crystal & space group & system & method & remark & result & expt. \\
\hline
TiPdSi4 & R-3m & - & PBEsol & - & DOS within ~0.2 eV of E$_{F}$ 0.304 states/eV per atom & - \\
TaW$_{6}$ & #139 & +0.75% biaxial strain in the (001) plane & r2SCAN & doubtful & DOS within ~0.2 eV of E$_{F}$ 0.327 states/eV per atom & - \\
Cu$_{2}$PbSnS$_{5}$ & #156 & - & vdW-DF-cx & - & DOS within ~0.2 eV of E$_{F}$ 0.673 states/eV per atom & - \\
Pb$_{2}$FeTaO$_{6}$ & #123 & -1% biaxial strain in the (100) plane & PBE & - & DOS within ~0.2 eV of E$_{F}$ 0.278 states/eV per atom; spin polarization P close to the Fermi level -50.23 %; max. atomic spin moment m$_{s}$ 3.467 μ_B; E(ε) − E(0) 2.581 meV atom⁻¹; mean in-plane stress σ$_{∥}$ (positive = tensile) -2.853 GPa & unstrained Pb2FeTaO6 (alloy, R3m): ordered moment = 3.08 μB (for Fe, 10 K, neutron powder diffraction) \\
W$_{6}$NiZn & #200 & - & PBE & - & DOS within ~0.2 eV of E$_{F}$ 0.779 states/eV per atom & - \\
δ-YH$_{2}$ & #225 & - & PBEsol & - & DOS within ~0.2 eV of E$_{F}$ 0.227 states/eV per atom; average band velocity magnitude at E$_{F}$ 6.314 10⁵ m/s; arithmetic mean of the Voigt and Reuss shear moduli 52.53 GPa; Young's modulus (Voigt–Reuss–Hill average) 131.3 GPa; stiffness matrix element C11 132.3 GPa; stiffness matrix element C12 64.86 GPa & shear modulus = 56.6 GPa (polycrystal, resonant ultrasound spectroscopy), Young's modulus = 139 GPa (polycrystal, resonant ultrasound spectroscopy) \\
beta-LiAl & Fd-3m & - & PBEsol+SOC & - & DOS within ~0.2 eV of E$_{F}$ 0.185 states/eV per atom; average band velocity magnitude at E$_{F}$ 5.386 10⁵ m/s & - \\
Hf$_{2}$RuNi & #123 & -1% biaxial strain in the (001) plane & r2SCAN & doubtful: the k-mesh, or the interpolation on it, may be too coarse & DOS within ~0.2 eV of E$_{F}$ 0.655 states/eV per atom & - \\
MoRuN$_{2}$ & #156 & at 5 GPa & r2SCAN & - & DOS within ~0.2 eV of E$_{F}$ 0.592 states/eV per atom & - \\
double perovskite La$_{2}$CrFeO$_{6}$ & #148 & -2% uniaxial strain along [0001] & revTPSS & not the ground state & DOS within ~0.2 eV of E$_{F}$ 0.414 states/eV per atom; spin polarization P close to the Fermi level 11.16 %; max. atomic spin moment m$_{s}$ 3.925 μ_B & - \\
rocksalt CeSb & - & -1% biaxial strain in the (001) plane & LDA & doubtful & DOS within ~0.2 eV of E$_{F}$ 3.385 states/eV per atom; spin polarization P close to the Fermi level 94.97 % & - \\
TiSnSe$_{2}$S$_{2}$ & - & 2D sheet & PBEsol & - & DOS within ~0.2 eV of E$_{F}$ 0.221 states/eV per atom & - \\
V$_{3}$Si & #194 & - & PBEsol & - & DOS within ~0.2 eV of E$_{F}$ 1.434 states/eV per atom; spin polarization P close to the Fermi level -5.71 %; max. atomic spin moment m$_{s}$ 0.107 μ_B & - \\
Ti$_{3}$VSi$_{4}$ & #47 & -3% biaxial strain in the (010) plane & optB86b-vdW & - & DOS within ~0.2 eV of E$_{F}$ 0.641 states/eV per atom & - \\
layered perovskite Sr$_{2}$RuO$_{4}$ & #139 & -1% uniaxial strain along [100] & PBE & - & DOS within ~0.2 eV of E$_{F}$ 0.482 states/eV per atom; spin polarization P close to the Fermi level 8.63 %; max. atomic spin moment m$_{s}$ 0.204 μ_B; E(ε) − E(0) 0.770 meV atom⁻¹; stress along the uniaxial loading direction (positive for tension) -1.683 GPa & - \\
GaAlB$_{2}$N$_{4}$ & #156 & at 2 GPa & PBEsol & - & DOS within ~0.2 eV of E$_{F}$ 0.172 states/eV per atom & - \\